{"formula": "Mg2Te3O8", "sg": "C2/c", "xc": "r2SCAN", "electronic permittivity": 3.69, "lowest optical vibration at Γ [cm⁻¹]": 64, "highest vibration at Γ, with the longitudinal shift [cm⁻¹]": 795}
{"formula": "trigonal B₂₄Nb₁₀TiV", "sg": "P3̄m1", "xc": "r2SCAN", "largest atomic moment [μB]": 0.84, "magnetisation [T]": 0.00, "size of the spin polarisation at Fermi level [%]": 0.00, "lead of parallel spins over the best other order [meV per magnetic atom]": -17}
{"formula": "orthorhombic FeN₂O₆", "sg": "Pbca", "xc": "r²SCAN+U+rVV10", "magnetic moment [μB/atom]": 0.4}
{"formula": "triclinic Bi₇ILa₈O₃₂", "sg": "P1", "case": "ISPIN = 1", "xc": "r2SCAN", "calculated least direct gap [eV]": 1.23}
{"formula": "TlNdS2", "sg": "R-3m", "case": "(0001) surface", "xc": "r²SCAN+rVV10", "surface energy [J/m2]": 0.3}
{"formula": "rhombohedral F₂SZn", "sg": "R3", "xc": "HSE06", "calculated least direct gap [eV]": 3.93}
{"formula": "tetragonal Al₂Os₂Si", "sg": "I4mm", "xc": "r2SCAN", "magnetic moment [μB/atom]": 0.0}
{"formula": "tetragonal Mg₃MnO₄", "sg": "I4/mmm", "xc": "r²SCAN+U", "volume [Å³/atom]": 10}
{"formula": "Ba2CrS4", "sg": "I4/mmm", "xc": "r2SCAN", "density [g/cm³]": 4.33, "energy above competing phases [meV/atom]": 115, "cohesive energy [eV/atom]": 4.44, "states at Fermi level [per eV per atom]": 0.70}
{"formula": "cubic ordered Sr₀.₇₅Ca₀.₂₅O", "sg": "Pm3̄m", "xc": "HSE06", "calculated band gap [eV]": 4.9}
{"formula": "triclinic La₆O₂₀P₄Pb", "sg": "P1̄", "xc": "r²SCAN, of the electrons alone, at long wavelengths", "refractive index": 1.905, "birefringence": 0.034}
{"formula": "hexagonal B₂Ir₃Tb", "sg": "P6/mmm", "xc": "r2SCAN", "density [g/cm³]": 15.67, "energy above competing phases [meV/atom]": 8, "states at Fermi level [per eV per atom]": 0.28}
{"formula": "monoclinic Te₃Zr", "sg": "P2₁/m", "xc": "r²SCAN+D4", "magnetic moment [μB/atom]": 0.0}
{"formula": "TiNbMoAl3Si3", "sg": "Fdd2", "xc": "r2SCAN", "magnetic moment [μB/atom]": 0.0}
{"formula": "Sr2NF", "sg": "R-3m", "xc": "r2SCAN", "magnetic moment [μB/atom]": 0.0}
{"formula": "triclinic Cu₃O₄Ti", "sg": "P1̄", "expt.": "Cu3O4Ti (phase not stated): optical gap = 2.15 eV (powder, Tauc plot with exponent 1/2, UV-Vis DRS Tauc plot)", "xc": "r²SCAN+U", "calculated band gap [eV]": 0.7}
{"formula": "rhombohedral Ca₆CoN₆V", "sg": "R3", "xc": "r2SCAN", "volume [Å³/atom]": 16}
{"formula": "monoclinic N₆Sc₂W₃", "sg": "Cm", "xc": "r2SCAN", "density [g/cm³]": 10.04, "cohesive energy [eV/atom]": 6.78}
{"formula": "half-Heusler PtSbSc", "xc": "HSE06", "calculated band gap [eV]": 1.0}
{"formula": "rhombohedral CoPd", "sg": "R3̄m", "xc": "r2SCAN", "density [g/cm³]": 10.50, "energy above competing phases [meV/atom]": 80, "cohesive energy [eV/atom]": 4.35, "states at Fermi level [per eV per atom]": 0.88}
{"formula": "monoclinic FeLi₃O₄", "sg": "P2/c", "xc": "r²SCAN+U", "magnetic moment [μB/atom]": 0.0}
{"formula": "hexagonal PRbSn (0001) surface", "sg": "P6₃mc", "xc": "r2SCAN", "remark": "may be polar", "surface energy [J/m2]": 0.4}
{"formula": "orthorhombic As₃In₅Li₂Te₄ (010) surface", "sg": "Cmc2₁", "xc": "r²SCAN+rVV10", "semilocal electron affinity [eV]": 4.39, "semilocal ionisation energy [eV]": 5.14}
{"formula": "rhombohedral AlAsO₄", "sg": "R3̄", "xc": "G0W0 with spin-orbit coupling", "calculated band gap [eV]": 5.4}
{"formula": "orthorhombic CoO₁₂Rb₂Te₃", "sg": "Pmna", "xc": "r²SCAN+U", "largest atomic moment [μB]": 1.01, "magnetisation [T]": 0.00, "lead of parallel spins over the best other order [meV per magnetic atom]": -3}
{"formula": "orthorhombic RbS₃Sb", "sg": "Pbcm", "xc": "r²SCAN+rVV10", "formation energy [eV/atom]": -0.6}
{"formula": "TlPbIn9Hf3(BO3)14", "sg": "R3", "xc": "r2SCAN", "magnetic moment [μB/atom]": 0.0}
{"formula": "cubic AuCa₂Pd (110) surface", "sg": "Fm3̄m", "xc": "BEEF-vdW, on RPBE's structures", "remark": "relaxed again to a volume 8% larger than its try's", "adsorption energy of H by BEEF-vdW [eV]": -0.20, "adsorption energy of CO by BEEF-vdW [eV]": -0.70, "adsorption energy of H less that of CO by BEEF-vdW [eV]": 0.50}
{"formula": "BaLa3S4", "sg": "P63/mmc", "xc": "r²SCAN+rVV10", "magnetic moment [μB/atom]": 0.0}
{"formula": "Ca3SiO", "sg": "P63/mmc", "expt.": "Ca3SiO (Pnma): band gap = 0.87 eV (powder, diffuse reflectance)", "xc": "HSE06", "calculated least direct gap [eV]": 0.95, "density [g/cm³]": 2.60, "energy above competing phases [meV/atom]": 23}
{"formula": "Ba4Zr3TiO12", "sg": "Im-3m", "xc": "r²SCAN+rVV10", "bulk modulus [GPa]": 165}
{"formula": "rhombohedral Hf₄N₅Na", "sg": "R3̄m", "xc": "r2SCAN", "magnetic moment [μB/atom]": 0.0}